Simulation summary

Au₃CsTe₂ in P3̄m1, No. 164; DFT-PBEsol; directional harmonic mean hole mass ⟨1/mh*⟩⁻¹ 0.606 m_0; Hill shear modulus 5.39 GPa; VRH Young's modulus 14.09 GPa; stiffness matrix element C11 21.49 GPa; stiffness matrix element C12 9.73 GPa
cristobalite-like GeSe₂ in I4̄2d, No. 122; rSCAN; directional harmonic mean hole mass ⟨1/mh*⟩⁻¹ 0.480 m_0
α-BeSO₄, -2.4% isotropic strain within the (001) plane; GLLB-SC (remark: doubtful); directional harmonic mean hole mass ⟨1/mh*⟩⁻¹ 3.779 m_0
wurtzite CdTe in P63mc; DFT (LDA); directional harmonic mean hole mass ⟨1/mh*⟩⁻¹ 0.146 m_0; vs experiment: CdTe (F-43m): hole mass = 0.72 mₑ (of the heavy hole)